Q: What does PET-OMat-S (machine-learned potential) give for MoWTaN3 [#146]?
A: The lowest optical phonon at the zone centre (negative if imaginary) is 179.0 cm⁻¹.

Q: What does PET-OMAD-S (machine-learned potential) give for rock-salt HfC [Fm-3m]?
A: The volume is 12.2 Å³/atom.

Q: What does OFR2 give for WZrSi [#189]?
A: The density of states within about 0.2 eV of the Fermi level is 1.018 states/eV per atom.

Q: What does PBE0 give for rock-salt cadmium monosulfide [#225] (uniaxial strain ∥ [111]: +0.5%)?
A: The computed band gap is 1.49 eV.
As measured, unstrained CdS (P63mc) has a band gap of 2.5 eV.